Calculated properties

[DFT-PBEsol] TaVO5 [P21/m], (010) surface, 3.7 Å film: computed Eg^dir = 1.834 eV
[DFT-HSE06] mercury(II) selenide, (110)-oriented film, about 9 Å thick, with sulfur in place of the outermost selenium: computed Eg^dir = 1.298 eV
[DFT (LDA)] (100) In2AlSb3 surface [I-4m2, no. 119], 9.2 Å thick: computed Eg^dir = 0.766 eV
[DFT-HSE06] H2P2ZrO6 [P-3m1]: computed Eg^dir = 6.075 eV
[PBE+D3(BJ)] (001) MgSn2O5 surface [Cmcm, no. 63], 15.3 Å thick: computed Eg^dir = 1.053 eV
[DFT (LDA)] (110) zinc-blende boron monophosphide surface [F-43m, no. 216], 12.8 Å thick: computed Eg^dir = 1.374 eV; vs observed: BP (F-43m): smallest direct gap 4.25 eV (film, photo- and electroreflectance)
[HSE06@PBE] scheelite-type sodium rhenate(VII): computed Eg^dir = 5.182 eV
[revTPSS] B2AsSb [R3m, no. 160]: computed Eg^dir = 1.260 eV